First-principles data

Compound	Symmetry	Case	experimental value	Theory	Remark	Result
IrPd2Si4Ti	Pm	-1% equibiaxial strain in (001)	-	PBEsol	-	calculated band gap Eg 0.00 eV
Br2Pb	-	2D form	-	r2SCAN	-	average electron effective mass 0.35 mₑ
AuGaSSe	R3m	-	-	PBE	-	average volume per atom 19.3 Å3/atom
Al6CoCu4Rh	P2/m	-	-	SevenNet-l3i5 (machine-learned potential)	-	lowest optical phonon frequency at Γ (imaginary shown as negative) -58.21 cm^-1
AlClO	Pmmn	-	-	SCAN	-	average electron effective mass 0.39 mₑ
C2LiNa	Imm2	-	-	PBE	-	enthalpy of formation 0.11 eV atom⁻¹
alpha-PbO2-type SnO2	Pbcn	+2% biaxial strain in the (010) plane	SnO2 (Pbcn): band gap = 3.74 eV (film, optical transmission)	HSE06@PBE	-	calculated lowest direct bandgap 2.660 eV
AlPd	R-3m	-	AlPd (phase not stated): formation enthalpy = -0.846 eV/atom (298 K)	SCAN	doubtful: it includes the strain energy of another functional's geometry	enthalpy of formation -0.85 eV atom⁻¹
MnO6Re2	P42/mnm	-	-	PBE+U	-	lattice parameter a 4.768 Å; unit cell dimension c 9.268 Å
C3Si2Ta	P3m1	+0.5% equibiaxial strain in (11-20)	-	PBE	-	electronic density of states near the Fermi level (within about 0.4 eV) 0.288 states/eV per atom; E(ε) − E(0) 0.829 meV per atom; direction-averaged in-plane stress σip (positive for tension) 2.287 GPa
Cd4Mg4S5Se3	R3m	-	-	PBEsol	-	hole effective mass (harmonic mean over directions) 0.440 mₑ
Fe5PtNi4	P4/mmm	-	-	PBE	-	calculated band gap Eg 0.00 eV
GeRu4Si3	R3	+2% equibiaxial strain in (0001)	-	GW (G0W0@PBE)	doubtful: the step to a band edge, which was taken from another method's bands, may not hold here	calculated lowest direct bandgap 0.359 eV
AlGa2N3	P3m1	-	-	PBEsol	-	mass per unit volume 5.212 g/cm³; ⟨dNN⟩ 1.918 Å; lattice parameter a 3.152 Å; unit cell dimension c 7.719 Å; average nearest-neighbor distance at the 4-coordinate N site 1.930 Å
AgZr	Pm-3m	-	-	PBEsol	-	electronic density of states near the Fermi level (within about 0.2 eV) 1.510 states/eV per atom; average electron speed at the Fermi level 2.946 10⁵ m/s; structural energy difference relative to the P4/nmm form 148.3 meV per atom
AlAsGaSb	P3m1	under 1.5 GPa	-	PBE	-	average volume per atom 26.2 Å3/atom
KO3Ta	Pm-3m	+2.4% equibiaxial strain in (111)	-	PBE	-	lowest optical phonon frequency at Γ (imaginary shown as negative) -143.4 cm^-1
InGa3Se3S	P3m1	-	-	PET-OMAD-S+D3(BJ) (machine-learned potential)	without LO-TO splitting	highest phonon wavenumber at q = 0 (without LO–TO splitting) 321 cm^-1
Mo3ReS8	Pmm2	-3% biaxial strain in the (010) plane	-	PBE	-	electronic density of states near the Fermi level (within about 0.4 eV) 0.217 states/eV per atom
PtSiTi	F-43m	-	-	r2SCAN	-	average volume per atom 16.8 Å3/atom
HgSeTe2Zn2	P3m1	+4.5% biaxial (10-10) strain at constant perpendicular cell length	-	PET-OMAD-S (machine-learned potential)	without LO-TO splitting	highest phonon wavenumber at q = 0 (without LO–TO splitting) 182 cm^-1
layered perovskite La2Na2O10Ti3	-	+1.5% equibiaxial strain in (001)	-	PBEsol	-	average electron effective mass 0.61 mₑ
Heusler AlRu2Ta	Fm-3m	-	-	PET-OMat-S (machine-learned potential)	without LO-TO splitting	highest phonon wavenumber at q = 0 (without LO–TO splitting) 294 cm^-1
MnSnTi2O6	R3	-	-	PBEsol	-	mass per unit volume 5.361 g/cm³; ⟨dNN⟩ 1.958 Å; lattice parameter a 5.349 Å; unit cell dimension c 13.70 Å; average nearest-neighbor distance at the 6-coordinate Sn site 2.438 Å
NZr	P-6m2	-	NZr (Fm-3m): formation enthalpy = -368.4 kJ/mol, or -1.909 eV/atom (298 K)	optB88-vdW	doubtful: it includes the strain energy of another functional's geometry	enthalpy of formation -1.60 eV atom⁻¹
1T-Se2Sn	P-3m1	-	-	PET-OMat-S+D3(BJ) (machine-learned potential)	-	lowest optical phonon frequency at Γ (imaginary shown as negative) 118.8 cm^-1
C2K2Pt	P-3m1	-	-	r2SCAN	-	lowest optical phonon frequency at Γ (imaginary shown as negative) 56.89 cm^-1
OSZr	I-4m2	-	-	BLYP	doubtful: it includes the strain energy of another functional's geometry	enthalpy of formation -2.20 eV atom⁻¹
CdGa2O6Pb	P-3m1	-	-	revPBE	-	electronic density of states near the Fermi level (within about 0.2 eV) 0.274 states/eV per atom
GeO8TiZr2	Cm	under 15 GPa	-	PET-MAD-S 1.6 (machine-learned potential)	-	average volume per atom 12.1 Å3/atom
AlBN2	Pmm2	-	-	r2SCAN	-	calculated band gap Eg 2.96 eV
HfO4Ti	I-4m2	+0.5% equibiaxial strain in (110)	-	LDA	-	strain perpendicular to the (110) plane -0.603 %